Calculated properties

ADP (force field) gives α-Zr a volume of 23.1 Å3/atom. In experiments on it, the volume is 23.28 Å³/atom (diffraction). SCAN predicts that tetragonal SnPb2S3 (I4/mmm) has a volume of 25.7 Å3/atom. GGA-PBE predicts that monoclinic Si2GeSn (Cm) has a volume of 25.2 Å3/atom. GGA-PBEsol predicts that trigonal Mg2STe (P3m1) (biaxially strained by -2% in the (0001) plane) has a volume of 27.0 Å3/atom. SevenNet-l3i5 (machine-learned potential) gives monoclinic Au7Cu3 (C2) (biaxially strained by -1.5% in the (100) plane) a volume of 16.3 Å3/atom. GGA-PBEsol predicts that MgIn2S2Se2 (C2) has a volume of 26.3 Å3/atom. PET-OMat-S (machine-learned potential) gives MoWO5 (I4mm) a volume of 18.7 Å3/atom. GGA-PBE gives elpasolite Cs2NaScCl6 a volume of 30.3 Å3/atom. GGA-PBE predicts that hexagonal Ag2Bi (P6/mmm) has a volume of 22.8 Å3/atom. GGA-PBE predicts that C15 ScAl2 (Fd-3m) (-1.5% [111] uniaxial strain) has a volume of 18.0 Å3/atom. GGA-PBEsol predicts that NiWO4 (P2/c) has a volume of 10.4 Å3/atom. Experimentally, it has a volume of 10.65 Å³/atom (diffraction). rigid-ion Morse (force field) predicts that trigonal Mg4GeSiO8 (P3m1) (+1.6% [0001] uniaxial strain) has a volume of 11.2 Å3/atom. rVV10 gives Cd2FeClBr5 (P3m1) (-0.75% biaxial strain in the (0001) plane) a volume of 27.0 Å3/atom. vdW-DF-C09 predicts that rhombohedral BAlSb2 (R3m) (biaxially strained by -0.5% in the (0001) plane) has a volume of 23.8 Å3/atom. PET-OMat-S+D3(BJ) (machine-learned potential) predicts that tetragonal CsSnI3 (P4/mbm) has a volume of 46.4 Å3/atom. As measured, CsSnI3 (Pnma) has a volume of 43.59 Å³/atom (300 K, diffraction). GGA-PBEsol gives NaCl-type LuTe a volume of 26.3 Å3/atom. As measured, it has a volume of 26.48 Å³/atom (diffraction). r²SCAN+rVV10 gives trigonal HfTe2 (P-3m1) (-1.5% [1-100] uniaxial strain) a volume of 30.6 Å3/atom. rev-vdW-DF2 predicts that hexagonal AlN (P6_3/mmc) has a volume of 15.5 Å3/atom. As measured, AlN (P63mc) has a volume of 10.43 Å³/atom (diffraction). GGA-PBEsol gives trigonal Mg4SnSiO8 (P3m1) (+0.5% [0001] uniaxial strain) a volume of 11.3 Å3/atom. PBE+D3(BJ) predicts that trigonal CuSbPCl (P3m1) has a volume of 20.3 Å3/atom. r²SCAN predicts that ZrTa2C3 (Immm) has a volume of 11.7 Å3/atom. MACE-MPA-0 (machine-learned potential) predicts that rhombohedral InGaAl2Se6 (R3) has a volume of 22.5 Å3/atom. GGA-PBE gives rhombohedral AgIn2 (R-3m) a volume of 23.8 Å3/atom. In the lab, AgIn2 (I4/mcm) shows a volume of 22.17 Å³/atom (diffraction). PET-OMat-S (machine-learned potential) gives orthorhombic NaRb3H4 (Pmmm) a volume of 24.3 Å3/atom.